HfSiO4 (I41/amd, No. 141) by G0W0 with the Bethe-Salpeter equation (from r2SCAN) (remark: estimated for the indirect exciton, with the direct one at 7.44 eV) → calculated G0W0+BSE optical gap 7.06 eV [experiment: HfSiO4 (amorphous): band gap 6.0 eV]
Mn3Fe13 (Amm2) by r2SCAN meta-GGA → volume 12.1 Å³ per atom
GaZnCuSe3 (Cm, No. 8) by HSE06 hybrid DFT → calculated E_gap 1.19 eV
BeZn3S4 (R3m, No. 160) by r2SCAN meta-GGA → net magnetic moment μ 0.00 μB per atom
BiSb3S6 (P21/m), (10-2) surface by r2SCAN+rVV10 → surface energy σ 0.30 J/m2
(112)-oriented In6Li2Na surface (Immm, No. 71) by r2SCAN meta-GGA → surface energy σ 0.51 J/m2
Zn2SrO3 (Cmc21, No. 36) by r2SCAN+rVV10 → volume 14.0 Å³ per atom
Zr3HfO8 (I-42m, No. 121) by HSE06 hybrid DFT (remark: without LO-TO splitting) → highest-frequency Γ mode without LO–TO splitting 716 cm⁻¹
AlRuTi2 (P4/mmm, No. 123) by r2SCAN meta-GGA → area-weighted mean surface energy from the Wulff construction 1.94 J/m2, relative area of the most exposed facet family in the Wulff construction 36.9 %, equilibrium morphology flatness 1.14, elongation ratio of the Wulff shape 1, sphericity Ψ of the equilibrium particle shape 0.95, energy of formation for a particle 5 nanometres in size -0.317 eV per atom
Be2ZnS3 (Cmc21, No. 36) by r2SCAN meta-GGA → ΔE_f -1.13 eV per atom
Ni3Co2Tb (Cmmm, No. 65) by r2SCAN meta-GGA (remark: 4f moments left out) → net magnetic moment μ 0.76 μB per atom
beta-MoB (Cmcm) by r2SCAN, at 300 K with vibrations → vibrationally corrected r²SCAN volume at 300 K 10.39 Å³ per atom [experiment: MoB (I41/amd): volume 10.23 Å³/atom (diffraction)]
spinel LiTi2O4 (Fd-3m), (100) surface by r2SCAN meta-GGA → surface energy σ 1.12 J/m2
Zn8Sn15GeO40 (Cm) by r2SCANh → calculated E_gap 2.61 eV
Y3VO6 (Cmc21) by r2SCAN meta-GGA → volume 13.4 Å³ per atom
In2HgCu2S5 (C2221, No. 20), neutral vacancy on the copper sublattice, Cu-rich by r2SCAN meta-GGA → defect formation enthalpy ΔH_f 0.78 eV